Simulation summary

At the vdW-DF2 level, CrTiSiC3 (P3m1) shows a mean atomic volume of 12.2 Å³/atom.
At the DFT-r2SCAN level, ZrCoAl5 (P4/mmm) shows a mean atomic volume of 15.9 Å³/atom.
According to r2SCANh, Mg3BN3 (magnesium boron nitride) (P4/mmm) (-1% uniaxial strain along [001]) has a mean atomic volume of 10.5 Å³/atom. As measured, unstrained Mg3BN3 (P63/mmc) has a volume of 12.46 Å³/atom (diffraction).
According to DFT-r2SCAN, Hg2GeSiAs4 (I-4) (+2% uniaxial strain along [001]) has a mean atomic volume of 24.9 Å³/atom.
At the PET-MAD-S 1.6+D3(BJ) (machine-learned potential) level, GeHfN2O (Cm) shows a mean atomic volume of 17.3 Å³/atom.
At the revPBE0 level, fluorite-type barium bromide shows a mean atomic volume of 39.7 Å³/atom. As measured, BaBr2 (Pnma) has a volume of 33.90 Å³/atom (diffraction).
At the MACE-MPA-0 (machine-learned potential) level, BaTe3 (barium tritelluride) (P-421m) shows a mean atomic volume of 36.8 Å³/atom.
At the DFT-PBEsol level, YAgSSe (Cmm2) (+1.5% uniaxial strain along [010]) shows a mean atomic volume of 22.3 Å³/atom.
At the DFT (LDA) level, Sr2AgGa (Amm2) shows a mean atomic volume of 28.8 Å³/atom.
According to vdW-DF2, CuNiSb (P4/nmm) has a mean atomic volume of 17.9 Å³/atom.
According to DFT-r2SCAN, YCuNiGe2 (I-4m2) has a mean atomic volume of 16.3 Å³/atom.
According to sX-LDA, CdInAsS (R3m) has a mean atomic volume of 26.2 Å³/atom.